Simulation summary

Formula  Symmetry  Case  Theory  Remark  Result  experiment
RbRhSe₂  R3m, #160  -  r2SCAN  -  hole effective mass (harmonic mean over directions) 1.325 mₑ  -
Al5P2AsSb2  R3m  -1% biaxial strain in the (0001) plane  PBEsol  -  theoretical direct band gap 0.485 eV  -
GaSb (gallium antimonide)  -  (110) in-plane biaxial strain of +3%  r2SCAN  -  V/N 30 A^3/atom  -
BaCu2GeS4  P3121  -  HSE06  -  theoretical electronic band gap 2.4 eV  band gap = 2.49 eV (UV-vis diffuse reflectance)
TlInCl₂F₄  C2/m, #12  -  r2SCAN  -  εs 9  -
InAl4PAs4  R3m  +0.75% uniaxial strain along [0001]  OFR2  -  strain energy 0.451 meV atom⁻¹; axial stress under uniaxial loading (tensile positive) 0.958 GPa  -
Sr2PbSe3  P-3m1  -  AM05  -  V/N 30 A^3/atom  -
PCl3  P63  at 1 GPa  PET-MAD-S 1.6+D3(BJ) (machine-learned potential)  without LO-TO splitting  highest Γ-point phonon frequency 512 1/cm  -
SrAg₂S₂  I4/mmm, #139  -  PET-OMAD-S+D3(BJ) (machine-learned potential)  -  elastic constant C44 18.73 GPa; Poisson's ratio (Hill) 0.335  -
Ba₂SnO₄ (barium orthostannate)  Pbam, #55  -  HSE06  -  enthalpy of formation -2.3 eV/atom  -
LiZn2ScO4  I-42m  -  PBEsol  -  wavenumber of the lowest-lying optical phonon at the Brillouin zone centre (negative if imaginary) 145.4 1/cm; direction-averaged optical dielectric constant 3.995; static refractive index n(0) averaged over directions 1.999; birefringence Δn (ne − no) 0.033  -
MgZr2Ta  Cmmm  -  PBEsol  -  density of states within about 0.2 eV of the Fermi energy 0.985 states/eV per atom; average Fermi velocity 2.953 10⁵ m/s; modulus of rigidity (Hill average) 34.75 GPa; Young's modulus E in the Hill approximation 91.97 GPa; Drude plasma energy ħω_p averaged over directions 4.122 eV; orientation-averaged ρλ product 12.81 10⁻¹⁶ Ω m²  -
MgCdZn₂Te₃S  Cm, #8  -  SevenNet-0+D3(BJ) (machine-learned potential)  -  incompressibility 47 GPa  -
ω-Nb  P6/mmm  -  mBEEF  -  V/N 18 A^3/atom  Nb (Im-3m): volume = 17.98 Å³/atom (diffraction)
TiNbN₂  I4₁/amd, #141  -  PBEsol+DMFT  -  maximum PM-phase persistent d-shell moment 0.097 μB; max. d-shell μ_inst 1.590 μB; mass enhancement m*/m 1.159  -
CsRb₂SbF₆  R3, #146  -  WC  doubtful: it includes the strain energy of another functional's geometry  enthalpy of formation -2.6 eV/atom  -